We ran r²SCAN+rVV10 on Mg2ZnSe2S [P21, monoclinic] and found that its shear modulus is 21 GPa and its elastic modulus (E) is 56 GPa.
We ran DFT-r2SCAN on Zn7Ta8MoO28 [P1, triclinic] and found that its net spin moment is 0.00 Bohr magnetons per atom.
We ran DFT-r2SCAN on MgNi3B2 [P6422, hexagonal] and found that its shear modulus is 97 GPa and its elastic modulus (E) is 252 GPa.
When a neutral S vacancy in Ag2MgSiSe3S [Pc, monoclinic] is calculated with DFT-r2SCAN, the total magnetic moment difference (cell with one vacancy minus perfect cell) is 0.00 Bohr magnetons.
When dolomite-type CaSn(BO3)2 is calculated with DFT-r2SCAN, the ρ_calc is 4.17 g/cm³, the ΔE vs. competing phases is -20 meV atom⁻¹ and the atomization energy per atom is 6.08 eV per atom. As measured, CaSn(BO3)2 (R-3) has a density of 4.2 g/cm³ (nordenskioldine, dolomite type, measured specific gravity).
When Heusler Pd2ZrAl [Fm-3m, cubic] (compare: structure) is calculated with RPBE, the volume V from the Hammer–Hansen–Nørskov functional (RPBE) is 17.21 A^3/atom and the E_form (GGA-RPBE) is -0.791 eV per atom.
When Ti2Mn3Si(10-11) surface [P63/mmc, hexagonal] is calculated with DFT-r2SCAN, the surface energy per unit area is 2.36 J m-2.
We ran DFT-r2SCAN on interstitial O in Hf2GaC [P63/mmc, hexagonal] and found that its binding energy E_b of one inserted O atom is 3.35 eV, its relaxation volume of one O interstitial is 9.8 Å³ and its difference in total cell magnetic moment (with minus without one interstitial O atom) is 0.00 Bohr magnetons.
We ran DFT-HSE06 on Ca3V2O8 [C2/c, monoclinic] and found that its calculated lowest direct bandgap is 5.11 eV. When Ca3V2O8 (R3c) is measured, the optical gap is 3.55 eV (powder, UV-vis diffuse reflectance onset).
We ran DFT-r2SCAN on TmNiGe2 [Cmcm, orthorhombic] (remark: 4f moments left out) and found that its net spin moment is 0.00 Bohr magnetons per atom.
We ran DFT-HSE06 on Be4TeO7 [F-43m] and found that its calculated E_gap is 3.67 eV.
When Ta2B [I4/mcm] is calculated with DFT-r2SCAN, the K_0 is 261 GPa.
We ran DFT-HSE06 on ordered InSb0.25P0.75 [Amm2, orthorhombic] and found that its calculated lowest direct bandgap is 0.30 eV and its calculated band gap including spin-orbit coupling is 0.21 eV.
When UPt [Cmcm, orthorhombic] is calculated with DFT-r2SCAN, the shear modulus is 31 GPa and the elastic modulus (E) is 84 GPa.
We ran DFT-r2SCAN on Y5Sn4(201) surface [Cmce, orthorhombic] and found that its surface energy per unit area is 1.14 J m-2.
We ran DFT-r2SCAN on Ta4W2Mo3 [P-3m1, trigonal] and found that its net spin moment is 0.00 Bohr magnetons per atom.